Mn3AlTe6 [Pm], under 3 GPa
functional: v2-sregTM
DOS within ~0.2 eV of E_F: 0.427 states/eV per atom
electron spin polarization in an energy window around E_F: 14.14 %
largest local magnetic moment (spin contribution): 3.518 μ_B

Cu6SiGe [Pmm2]
functional: rSCAN
DOS within ~0.2 eV of E_F: 0.262 states/eV per atom

TiPt2S2Se4 [P3m1], with the lattice vectors of ZrPt2S2Se4
functional: vdW-DF3-opt1
DOS within ~0.2 eV of E_F: 0.286 states/eV per atom

YbMn2Ge2 [I4/mmm], +1.6% biaxial (001) strain at constant perpendicular cell length
functional: GGA-PBEsol
remark: not the ground state; 4f moments left out
DOS within ~0.2 eV of E_F: 0.596 states/eV per atom
electron spin polarization in an energy window around E_F: -29.93 %
largest local magnetic moment (spin contribution): 2.155 μ_B
strain energy per atom: 5.144 meV atom⁻¹
mean in-plane stress σ_∥ (positive = tensile): 3.333 GPa
measured: unstrained YbMn2Ge2 (I4/mmm): ordered moment = 3.03 μB (powder, for Mn, 10 K, neutron diffraction)

Fe3Pd5 [P4/mmm], -1.6% uniaxial strain parallel to [100]
functional: GGA-PBEsol
DOS within ~0.2 eV of E_F: 0.689 states/eV per atom
electron spin polarization in an energy window around E_F: -51.10 %
largest local magnetic moment (spin contribution): 2.986 μ_B
strain energy per atom: 2.617 meV atom⁻¹
uniaxial stress σ (positive in tension): -4.059 GPa

BaNiGa2 [Cmcm], [001], [010] shear strain component = +1.12%
functional: DFT-LDA
DOS within ~0.2 eV of E_F: 0.598 states/eV per atom

Ag6CdGa [P4/mmm]
functional: HISS
DOS within ~0.2 eV of E_F: 0.276 states/eV per atom

Sc6In2N [Fm-3m]
functional: DFT-LDA
DOS within ~0.2 eV of E_F: 0.861 states/eV per atom

MoPd7 [I4/mmm]
functional: r²SCAN
DOS within ~0.2 eV of E_F: 0.846 states/eV per atom

B2 CoFe, uniaxial [001] strain of +1.6%, laterally clamped
functional: HSE
DOS within ~0.2 eV of E_F: 0.159 states/eV per atom
electron spin polarization in an energy window around E_F: 48.93 %
largest local magnetic moment (spin contribution): 3.304 μ_B
measured: unstrained CoFe (Pm-3m): ordered moment = 2.9 μB (for Fe)

Nb3VC3 [R3m]
functional: WC
DOS within ~0.2 eV of E_F: 0.482 states/eV per atom

Au3Cu [I4/mmm]
functional: GGA-PBEsol
DOS within ~0.2 eV of E_F: 0.269 states/eV per atom
average v_F: 11.39 10⁵ m/s
isotropic shear modulus μ (Hill approximation): 23.31 GPa
VRH Young's modulus: 66.91 GPa
total energy with respect to the Pm-3m structure: 5.54 meV atom⁻¹
polycrystalline Poisson's ratio ν (Hill average): 0.435

UPSe [P4/nmm], +1.6% uniaxial strain parallel to [001]
functional: r²SCAN
DOS within ~0.2 eV of E_F: 0.840 states/eV per atom
electron spin polarization in an energy window around E_F: 84.60 %
largest local magnetic moment (spin contribution): 2.426 μ_B
strain energy per atom: 1.195 meV atom⁻¹
uniaxial stress σ (positive in tension): 1.238 GPa
measured: unstrained UPSe (ZrSiS type, P4/nmm): ordered moment = 1.4 μB (for U)

Fe6AlGe [P-6m2], NSP calculation
functional: GGA-PBEsol
DOS within ~0.2 eV of E_F: 2.402 states/eV per atom
energy relative to the ferromagnetically initialized state: 224.8 meV per Fe atom

Ti2Mo2AgCu5 [P4mm]
functional: r²SCAN
DOS within ~0.2 eV of E_F: 0.433 states/eV per atom
electron spin polarization in an energy window around E_F: 3.57 %
largest local magnetic moment (spin contribution): 0.343 μ_B

La2RuTiO6 [P4/mmm]
functional: r²SCAN
DOS within ~0.2 eV of E_F: 0.258 states/eV per atom